First-principles data

Task: estimate the HSE06 result for Pt2Ge2TeS (P21) (at 5 GPa).
Answer: calculated bandgap 0.76 eV

Task: estimate the GW (G0W0@r²SCAN) result for ordered Cd₀.₂₅Zn₀.₇₅Se (R3m) (-1.2% (11-20) biaxial strain).
Answer: calculated bandgap 2.02 eV
When Cd0.25Zn0.75Se (alloy, F-43m) is measured, the band gap is 2.46 eV (film, 15 K, photoluminescence).

Task: estimate the HSE06 result for MgSnN₂ (I-42d).
Answer: calculated bandgap 2.22 eV
Measurements on MgSnN2 (alloy, Fm-3m) find a band gap of 2.3 eV.

Q: What does HSE06 give for MgCdHgS₃ (P-4m2)?
A: The calculated bandgap is 1.99 eV.